First-principles data

vanadium(III) oxyfluoride (VOF) (P2₁/c), uniaxial [001] strain of +1% by DFT-PBEsol -> net magnetic moment 0.67 μB per atom
intermetallic PtFe (Pm3̄m), at 7.5 GPa by DFT-PBE -> net magnetic moment 1.69 μB per atom [expt.: PtFe (P4/mmm) at ambient pressure: saturation moment per atom 1.7 μB (magnetization)]